At the DFT (LDA) level, the (100) surface of tetragonal HfO2 (3.6 Å film) shows a calculated smallest direct gap of 3.820 eV. When bulk HfO2 (monoclinic, P21/c) is measured, the smallest direct gap is 5.61 eV (powder, 300 K, diffuse reflectance). At the DFT-PBE level, a Zn_Mn center in cubic Ti2MnOs in Fm-3m (1 in 8) shows a lattice constant a of 6.105 Å, a mean distance from the doped site to its 8 nearest neighbours of 2.698 Å and a change in volume per atom of 0.576 %.